Calculations on vacancy-ordered double perovskite rubidium hexachlorostannate with rSCAN (remark: doubtful: it includes the strain energy of another functional's geometry) yield a formation energy of -1.74 eV per atom. Experiment gives it a formation enthalpy of -1529 kJ/mol (powder, 298 K, solution calorimetry).

With DFT (PBEsol), we obtain for As2BGa in R3m (remark: doubtful: the gap is so narrow that the bands may be inverted) a hole mass (harmonic mean over directions) of 0.149 m_e.